Calculated properties

According to LDA, NaAlGe in P4/nmm has a cell length a of 4.098 Å and a unit cell dimension c of 7.217 Å. Experiment gives it a = 4.163, c = 7.415 Å (anti-PbFCl type, single crystal, single-crystal XRD).

According to vdW-DF2, cadmoindite (In2CdS4) has a cell length a of 11.292 Å. In the lab, it shows a = 10.819 Å (spinel).

According to LAK, cubic Laves phase Pt2Ce has a cell length a of 7.892 Å. In experiments on Pt2Ce (Fd-3m), a = 7.723 Å (C15 Cu2Mg type).

According to revPBE+D3, tarapacaite (CrK2O4) has a cell length a of 7.726 Å, a unit-cell parameter b of 5.965 Å and a unit cell dimension c of 10.500 Å. Experiment gives it a = 7.663, b = 5.922, c = 10.388 Å (diffraction, on the paper's own axes).

According to LDA, AlB2-type TaB2 has a cell length a of 3.065 Å and a unit cell dimension c of 3.264 Å. In experiments on TaB2 (P6/mmm), a = 3.09, c = 3.28 Å (C32).

According to vdW-DF3-opt2, Pb2V2O5(SeO3)2 in P-1 has a cell length a of 6.832 Å, a unit-cell parameter b of 7.175 Å, a unit cell dimension c of 9.838 Å, a unit-cell parameter α of 96.72 deg, a β angle of 92.99 deg and a lattice angle γ of 95.44 deg.

At the r²SCAN+rVV10 level, B1 KCl shows a cell length a of 6.234 Å. When it is measured, a = 6.28 Å (298 K, x-ray diffraction).

According to vdW-DF-cx, Al5Co2 in P63/mmc has a cell length a of 7.634 Å and a unit cell dimension c of 7.542 Å. Experimentally, Al5Co2 (P63/mmc) has a = 7.672, c = 7.605 Å.

According to r²SCAN-L, Ge-I has a cell length a of 5.710 Å. Experiment gives it a = 5.658 Å (diamond cubic, high purity).

At the HSE06 level, Sn2ZnK2Se6 in P4/ncc shows a cell length a of 8.403 Å and a unit cell dimension c of 19.748 Å. Measurements on it find a = 8.151, c = 19.57 Å (293 K, diffraction).

According to AM05, layered CoLiO2 in R-3m has a cell length a of 2.818 Å and a unit cell dimension c of 13.854 Å. When it is measured, a = 2.82, c = 14.06 Å (layered).

According to r²SCAN0, cubic TiBaO3 in Pm-3m has a cell length a of 3.967 Å. Experiment gives it a = 3.996 Å (cubic perovskite).